Calculations on wurtzite BeO in P6<sub>3</sub>mc, #186 (geometry: r2SCAN) with r2SCAN with independent particles and G0W0's gap, where absorption reaches 1 per μm yield a computed optical gap of 11.20 eV. When it is measured, the band gap is 10.6 eV (wurtzite).
With G0W0 and the Wannier-Mott model, for the lowest exciton, which may be dark or indirect, we obtain for Ta<sub>2</sub>Ba<sub>3</sub>Se<sub>9</sub> in P2<sub>1</sub>/c, #14 (geometry: r2SCAN-rVV10) (remark: with the binding by the Wannier–Mott model) a computed optical gap of 2.19 eV. When Ta2Ba3Se9 (P21/c) is measured, the band gap is 1.6 eV (monoclinic Ba3TM2Se9 type, powder, 298 K, UV-vis diffuse reflectance).